## orthorhombic cobalt palladium germanide (CoPdGe2) in Pmn2_1, (100) surface plane, 10.2 Å thick
PET-OMat-S (machine-learned potential) results
surface energy γ: 1.25 J/m2

## MgGeO3 in C2/m, neutral Mg vacancy, 30-atom cell
B3LYP results
calculated max. energy gap near EF: 2.817 eV
calculated energy gap between occupied and unoccupied states: 1.031 eV
net spin magnetization integrated over the cell: 2 μ_B
largest atomic spin magnetic moment: 0.624 μ_B
observed: undoped MgGeO3 (Pbca): optical gap = 5.68 eV (polycrystal, 295 K, diffuse reflectance)

## InSb in Pmmn
GGA-PBE results
mean atomic volume: 28.6 Å3/atom
observed: InSb (F-43m): volume = 33.85 Å³/atom (diffraction)

## monoclinic ordered Sn0.25Si0.25Ge0.5O2 in P2
GW (G0W0 from PBE) results
calculated E_gap: 4.16 eV

## zinc-blende SiGe in F-43m
HSE results
calculated direct band gap: 2.184 eV

## rhombohedral ordered InP0.5As0.25Sb0.25 in R3m, point defect Mg(In) (next to 3 P and 1 Sb), substituted fraction x = 1/16
r2SCAN+D3(BJ) results
remark: doubtful: it includes the strain energy of another functional's geometry
substitution energy: -0.51 eV

## monoclinic ZrAsPS6 in Pm
GGA-PBE results
polycrystalline shear modulus in the Voigt-Reuss-Hill approximation: 9.23 GPa
Hill-averaged Young's modulus: 23.43 GPa
highest phonon frequency at q = 0 for the cell used in the calculation: 612.9 cm⁻¹
enthalpy of mixing ΔH_mix from the P42/m end members ZrP2S6 and ZrAs2S6: 1.329 meV/atom
Poisson's ratio νH in the Hill approximation: 0.269
polycrystalline longitudinal elastic wave velocity vl: 3.327 km s⁻¹

## ZnSnO3 in C2/m, (001) surface, 5.9 Å film
GGA-PBEsol results
VBM depth below vacuum: 7.62 eV

## monoclinic Be3ZnSTeSe2 (010) in Cm, 15.2 Å thick
r2SCAN+D4 results
calculated direct band gap: 2.108 eV

## brucite MgH2O2 in P-3m1, sheet, 5 layers
PBEsol+D3 results
cleavage energy Ecl: 1.13 J/m2

## orthorhombic platinum palladium nickel silicide (PtPd3Ni2Si3) in Amm2
r²SCAN results
ΔHf: -0.65 eV per atom

## CuSe2 in Pnnm, (010) surface, 6.1 Å film
GGA-PBE results
remark: doubtful: it includes the strain energy of another functional's geometry
surface energy γ: 0.04 J/m2